O3W (space group I41md)
functional: r2SCAN+U
formation energy per atom: -2.16 eV atom⁻¹
measured: O3W (monoclinic, P21/c): formation enthalpy = -842.7 kJ/mol (298 K)

Ga2S2Sb (space group P-3)
functional: HSE06
calculated smallest direct gap: 1.49 eV
bandgap calculated with spin–orbit coupling (SOC): 1.25 eV

A15 Mo3Sn (space group Pm-3n)
functional: PBEsol
formation energy per atom: 0.02 eV atom⁻¹

BaS4Sc2 (space group Pnma)
functional: r2SCAN
V/N: 22.8 Å^3/atom

CdGe3S4 (space group R-3m)
functional: r2SCAN+rVV10
V/N: 21.8 Å^3/atom

Mo3ReSi8 (space group Pmn21)
functional: r2SCAN
formation energy per atom: -0.43 eV atom⁻¹

NOP (space group I212121)
functional: r2SCAN+rVV10
K_0: 60 GPa
measured: NOP (cristobalite-type, I-42d): bulk modulus = 80 GPa (298 K, rough Birch-Murnaghan fit to all P-V data, including above the 12-20 GPa transition, synchrotron X-ray diffraction compression)

Al2Ca2Ge2Te (space group P3m1)
functional: r2SCAN
rigidity modulus: 36 GPa
Young's modulus (Y): 90 GPa

NiAlO(AsO4) (space group P-1)
functional: r2SCAN+U
net spin moment: 0.00 μ_B/atom

BiNaS2 (space group C2/c)
functional: HSE06 with spin-orbit coupling
minimum direct gap minus fundamental gap from HSE06 with spin-orbit coupling: 0.00 eV
E_g(HSE06) − E_g(HSE06+SOC): 0.74 eV

HfSiZr2 (space group P42/n)
functional: r2SCAN
net spin moment: 0.00 μ_B/atom

Ge6In14PdS28 (space group P-1)
functional: r2SCANh
formation energy per atom: -0.57 eV atom⁻¹

As2O22P4PbSb2 (space group R-3)
functional: r2SCAN+rVV10
calculated smallest direct gap: 1.64 eV

IrTi (space group Cmcm)
functional: r2SCAN
V/N: 15.3 Å^3/atom
measured: IrTi (P4/mmm): volume = 15.21 Å³/atom (diffraction)

GaO6Sc3 (space group Ia-3)
functional: HSE06
net spin moment: 0.00 μ_B/atom

La2O3 (space group C2/m)
functional: HSE06
calculated smallest direct gap: 4.43 eV
measured: La2O3 (C-form, Ia-3): optical gap = 5.6 eV (film, onset of strong absorption, UV absorption edge)

PrNbRu2 (space group P4/mmm)
functional: r2SCAN
remark: 4f moments left out; the magnetic order is undecided
site magnetic moment (max.): 0.12 Bohr magnetons
magnetisation μ_0M: 0.04 T
absolute value of the spin polarization at E_F: 22 %
lowest energy among non-FM spin configurations, referenced to FM: 2 meV per magnetic atom

GeHf2PtScSi (space group Cmcm)
functional: r2SCAN
calculated VBM–CBM gap: 0.00 eV

(10-11)-oriented Cd5SeTe4 surface (space group P3m1)
functional: r2SCAN+rVV10
remark: perhaps lowered by a distortion
E_surf: 0.40 J m-2

C2Na6O6S (space group P-1)
functional: r2SCAN
net spin moment: 0.00 μ_B/atom

Nb5Te2Tl2 (space group I4/mmm)
functional: PBEsol
ρ_calc: 9.47 g cm⁻³
total DOS at the Fermi energy: 0.94 per eV per atom

(2-1-11)-oriented Ir2MoPt6 surface (space group P-31m)
functional: r2SCAN
E_surf: 1.86 J m-2

AsCdRb (space group P63/mmc)
functional: r2SCAN+rVV10
V/N: 31.4 Å^3/atom

BaO4Zn3 (space group P3121)
functional: r2SCAN+rVV10
ρ_calc: 6.01 g cm⁻³
E_compound − E_competing phases: 35 meV atom⁻¹
cohesive energy: 4.29 eV atom⁻¹